r²SCAN+rVV10 predicts that tetragonal GdRh2Si2 in I4/mmm has a binding energy per atom relative to free atoms of 6.29 eV atom⁻¹.
r²SCAN+D3 predicts that cubic Ru2VGe in Fm-3m has an E_form of -0.44 eV atom⁻¹.
In experiments on SnS2 (P-3m1), the smallest direct gap is 2.88 eV (optical measurement). HSEsol predicts that 1T-tin disulfide has a calculated minimum vertical gap between the valence and conduction bands of 2.74 eV.
As measured, LaB6 (Pm-3m) has a volume of 10.26 Å³/atom (diffraction). r²SCAN+D3 predicts that cubic lanthanum hexaboride in Pm-3m has a volume per atom of 10.1 A^3/atom.
When YNiSb (F-43m) is measured, the volume is 20.96 Å³/atom (diffraction). HSE06 predicts that cubic YNiSb in F-43m has a volume per atom of 21.0 A^3/atom.
r²SCAN+D4 gives tolbachite (copper(II) chloride) in C2/m (remark: in its own antiferromagnetic order) a magnetic moment of 0.00 μB/atom.
PBEsol predicts that Fe2CoGa in F-43m has an E_form of -0.15 eV atom⁻¹.
PBE0 predicts that K2SO4 in Pnma (remark: the highest of several in any direction) has a LO(Γ) frequency of 1219 1/cm.
Measurements on Ni2SiO4 (Fd-3m) find a shear modulus of 106 GPa (spinel, single crystal, 298 K), a C11 of 366 GPa (spinel, single crystal, 298 K) and a C12 of 155 GPa (spinel, single crystal, 298 K). Measurements on Ni2SiO4 (olivine, Pnma) find a Poisson's ratio of 0.29 (single crystal, 298 K, Hill average of single-crystal constants, Brillouin scattering). revPBE gives gamma-nickel orthosilicate an effective isotropic shear modulus μ of 83.7 GPa, a tensile modulus (isotropic) of 218 GPa, a Poisson's ratio of a randomly oriented polycrystal of 0.303, a second-order elastic constant C11 of 298 GPa, a second-order elastic constant C12 of 128 GPa and a second-order elastic constant C13 of 128 GPa.
In the lab, Li2WO4 (R-3) shows a formation enthalpy of -1603 kJ/mol. PBE0 predicts that phenacite-type lithium tungstate has an E_form of -2.30 eV atom⁻¹.
In experiments on ErPO4 (I41/amd), a = 6.863, c = 6.007 Å (zircon). r²SCAN+D4 gives tetragonal erbium phosphate a unit-cell edge length a of 6.815 Å and a lattice parameter c of 5.963 Å.
PBEsol gives thiospinel CuRh2S4 an E_form of -0.52 eV atom⁻¹.